DFT results

1. Ta2Nb2AsP3 (C2): PET-OMAD-S (machine-learned potential) (remark: without LO-TO splitting) highest Γ-point phonon frequency 392 cm^-1
2. delafossite AgAlO2 (R-3m), -3.6% uniaxial strain along [0001], other dimensions held: PET-OMat-S (machine-learned potential) (remark: without LO-TO splitting) highest Γ-point phonon frequency 730 cm^-1 [expt.: unstrained AgAlO2 (3-layer polytype, R-3m): highest zone-centre phonon = 711 cm⁻¹ (powder, Raman)]
3. Li2MgPb (Fm-3m): MACE-MPA-0 (machine-learned potential) (remark: without LO-TO splitting) highest Γ-point phonon frequency 283 cm^-1
4. GaBNP (R3m): PBE+D3(BJ) (remark: without LO-TO splitting) highest Γ-point phonon frequency 904 cm^-1
5. SnWO5 (Pm): PET-OMat-S (machine-learned potential) (remark: without LO-TO splitting) highest Γ-point phonon frequency 842 cm^-1
6. RbN2 (I4/mmm), -1.5% biaxial strain in the (100) plane: DFT-PBEsol (remark: without LO-TO splitting) highest Γ-point phonon frequency 1975 cm^-1
7. WSSe (P-3m1), -2.4% uniaxial strain along [1-100]: PBE+D3(BJ) (remark: without LO-TO splitting) highest Γ-point phonon frequency 426 cm^-1 [expt.: WSSe (P3m1): highest zone-centre phonon = 422 cm⁻¹ (film, 1 layer, 10 K, Raman)]
8. NiMoHf (Imma): SevenNet-0 (machine-learned potential) (remark: without LO-TO splitting) highest Γ-point phonon frequency 274 cm^-1